Calculated properties

TaMo$_3$S$_5$Se$_3$ (P3m1, No. 156) ((0001)-plane biaxial strain: +3%) was studied in r2SCAN+D3(BJ), where its volume equals 20.2 Å³ per atom. TaTiAl$_2$ (I4/mmm, No. 139) was studied in PBEsol, where its density of states within about 0.2 eV of the Fermi level equals 0.636 states/eV per atom and its mean Fermi velocity equals 3.926 10⁵ m/s. Within PBE, an ultrathin sheet of Ge$_2$PtS$_3$Se$_3$ (fixed Sn$_2$PtS$_3$Se$_3$ cell) (remark: doubtful) is found to have a mean electron mass of 0.58 electron masses. Within LDA, WS3 (Pm-3m) (remark: without LO-TO splitting) is found to have a top optical phonon of 389 cm⁻¹. Within PBEsol, vacancy-ordered double perovskite Rb$_2$SnBr$_6$ (Fm$\bar{3}$m, No. 225) ((001) plane strained biaxially by -2.25%, remaining dimensions unchanged) is found to have a theoretical band gap of 0.92 eV. Within PBEsol, Au₂HgSnTe₄ (I4̄2m) (pressure: 1 GPa) is found to have a lattice constant a of 6.382 Å, a lattice constant c of 12.53 Å, a density of 7.963 g/cm³, a mean distance to the nearest neighbour of 2.716 Å and a mean distance from the Hg site to its 4 nearest neighbours of 2.820 Å. ZrTaTi$_2$Si$_4$ (Pmmm, No. 47) was studied in PBEsol, where its energy of formation equals -0.53 eV per atom. AgCuCl$_2$ (R3m, No. 160) was studied in AM05, where its volume equals 21.8 Å³ per atom. Measurements on CuScO2 (P63/mmc) at ambient pressure find a volume of 12.79 Å³/atom (300 K, diffraction). CuScO$_2$ (P6$_3$mc, No. 186) (at 2.5 GPa) was studied in revTPSS, where its volume equals 11.8 Å³ per atom. Be$_2$RuPt (P4/mmm, No. 123) (at 6 GPa) was studied in r2SCAN+rVV10 (remark: without LO-TO splitting), where its top optical phonon equals 522 cm⁻¹. Within PBEsol, Cd2SSe (R3m) is found to have a lattice constant a of 4.212 Å, a lattice constant c of 20.68 Å, a density of 5.266 g/cm³ and a mean distance to the nearest neighbour of 2.553 Å. Within PBEsol, IrPt (R$\bar{3}$m, No. 166) ((10$\bar{1}$0)-plane biaxial strain: +1.5%) is found to have a density of states within about 0.2 eV of the Fermi level of 1.388 states/eV per atom, a mean Fermi velocity of 4.641 10⁵ m/s, an energy relative to the unstrained cell of 10.79 meV/atom and a mean in-plane stress, positive in tension of 7.567 GPa. In experiments on unstrained SnO2 (rutile, P42/mnm), the highest zone-centre phonon is 776 cm⁻¹ (single crystal, B2g, Raman). SnO$_2$ (I4$_1$/amd, No. 141) (fixed TiO$_2$ cell) was studied in r²SCAN (remark: without LO-TO splitting), where its top optical phonon equals 997 cm⁻¹. ordered Mg$_{0.6}$Zn$_{0.4}$O (R$\bar{3}$m, No. 166) (at 4 GPa) was studied in HSE06, where its theoretical band gap equals 4.16 eV. Ti3PtSi4 (P21/m) (-1.2% uniaxial strain along [100]) was studied in PBE, where its density of states within about 0.4 eV of the Fermi level equals 0.519 states/eV per atom, its energy relative to the unstrained cell equals 0.524 meV/atom and its uniaxial stress, positive in tension equals -0.968 GPa. Within PW91, an ultrathin sheet of GeBi$_2$Te$_4$ (uniaxially strained by -1% along a shortest lattice vector) (remark: doubtful) is found to have a hole mass (harmonic mean over directions) of 0.399 m_e.